Cu<sub>2</sub>HgSiSeS<sub>2</sub>Te [No. 8]
functional: GGA-PBEsol
lowest optical phonon at the zone centre (negative if imaginary): 26.02 cm⁻¹

BeCdHgTe3 [Cm]
functional: MN12-SX
computed band gap: 1.49 eV

Sn<sub>3</sub>CdS<sub>4</sub> [No. 215]
functional: TASK
computed smallest direct gap: 1.553 eV

Ba<sub>2</sub>AgGa<sub>2</sub>O<sub>6</sub> [No. 12]
functional: SevenNet-l3i5 (machine-learned potential)
remark: without LO-TO splitting
highest zone-center phonon frequency: 628 cm-1

Fe2CoPt [P-6m2]
functional: GGA-PBEsol
density: 12.30 g/cm³
mean distance to the nearest neighbour: 2.496 Å
lattice constant a: 2.637 Å
lattice constant c: 8.195 Å
mean distance from the Pt site to its 12 nearest neighbours: 2.648 Å

double perovskite LiLa<sub>2</sub>RuO<sub>6</sub>
functional: GGA-PBEsol
volume: 12.0 Å³/atom
observed: volume 12.20 Å³/atom (diffraction)

InAlO<sub>3</sub> [No. 161]
functional: MACE-MPA-0 (machine-learned potential)
shear modulus (Hill average): 91.25 GPa
Young's modulus (Hill average): 231.6 GPa
elastic constant C11: 344.3 GPa
elastic constant C12: 148.3 GPa
elastic constant C13: 84.70 GPa
elastic constant C33: 231.4 GPa

Sr<sub>2</sub>RuMnO<sub>6</sub> [No. 87]
functional: r²SCAN
remark: not the ground state
largest spin moment on one atom: 2.792 μB

Sr<sub>2</sub>TaNbN<sub>2</sub>O<sub>4</sub> [No. 103], at 2.5 GPa
functional: HSE
lattice constant a: 5.552 Å
lattice constant c: 8.444 Å
density: 6.905 g/cm³
mean distance to the nearest neighbour: 2.047 Å
shortest distance from N to its first shell of neighbours: 1.811 Å
longest distance from N to its first shell of neighbours: 1.867 Å

SrRu<sub>2</sub>O<sub>6</sub> [No. 162], (11-20) biaxial strain, ε<sub>∥</sub> = +1.5%, ε<sub>⊥</sub> = 0
functional: r²SCAN
mean distance to the nearest neighbour: 2.007 Å
shortest distance from Ru to its first shell of neighbours: 1.935 Å
longest distance from Ru to its first shell of neighbours: 1.942 Å

GaIn<sub>5</sub>As<sub>3</sub>Sb<sub>3</sub> [No. 25], under uniaxial strain of +1.2% in the [100] direction
functional: GGA-PBEsol
energy relative to the unstrained cell: 0.880 meV/atom
uniaxial stress, positive in tension: 0.787 GPa

Na<sub>2</sub>NiH<sub>4</sub> [No. 139]
functional: GGA-PBEsol
remark: without LO-TO splitting
highest zone-center phonon frequency: 1483 cm-1